First-principles data

| compound | symmetry | system | expt. | theory | remark | result |
|---|---|---|---|---|---|---|
| VCo2Si3 | R3m, rhombohedral | +1% [0001] uniaxial strain | - | r²SCAN | - | density of states within about 0.2 eV of the Fermi energy 0.382 states/eV per atom |
| ordered Cd0.375Hg0.625O | P1, triclinic | - | - | GAM | - | computed bandgap 0.7 eV |
| Pb5SnSe6 | P-3m1, trigonal | - | - | optB86b-vdW | doubtful: it includes the strain energy of another functional's geometry | formation energy -0.6 eV per atom |
| MnRe2O8 | P-3m1, trigonal | ε_biax = +1.5% in the (0001) plane, all other strains zero | - | PBEsol+DMFT | not the ground state | largest screened d-shell local moment in the paramagnetic phase 4.770 μB; maximum equal-time d-shell moment 4.794 μB |
| SnSi5 | R32 | - | - | GGA-PBEsol | - | bulk modulus B 81 GPa |
| Fe4Pd3 | I4/mmm, tetragonal | - | - | MACE-MPA-0 (machine-learned potential) | - | formation energy 0.0 eV per atom |
| Ta7Ru | Im-3m, cubic | - | - | HSE06 | - | bulk modulus B 216 GPa |
| PbBi2O6 | P-31m | - | - | GGA-PBEsol | - | volume 16 Å3/atom |
| MnTe2 | Cmce, orthorhombic | -0.8% isotropic strain within the (001) plane | - | HSE06 | - | net spin moment 1.1 μ_B/atom |
| Li2MnCl4 | I-42m, tetragonal | +2.4% isotropic strain within the (001) plane | - | PBEsol+SOC | - | computed bandgap 2.7 eV |
| BeFe2Si | P4/mmm | - | - | GGA-PBEsol | - | transverse elastic wave velocity in the polycrystal 4.527 km/s; Debye temperature from elastic constants 707.8 K |
| Cs2PuCl6 | P-3m1, trigonal | - | formation enthalpy -1982 kJ/mol (298.15 K, selected value of the NEA critical review) | GGA-PBEsol | - | formation energy -2.0 eV per atom |
| Y4NiGa3 | Imm2, orthorhombic | - | - | SevenNet-l3i5 (machine-learned potential) | - | volume 23 Å3/atom |
| ordered Al0.75Ga0.25GeSe | R-3m, rhombohedral | - | - | rVV10 | - | formation energy -0.5 eV per atom |
| NiAs-type BaO | P63/mmc, hexagonal | - | - | LDA | - | volume 19 Å3/atom |
| NaBaCdP | P4/nmm | - | - | PET-OMat-S (machine-learned potential) | - | volume 30 Å3/atom |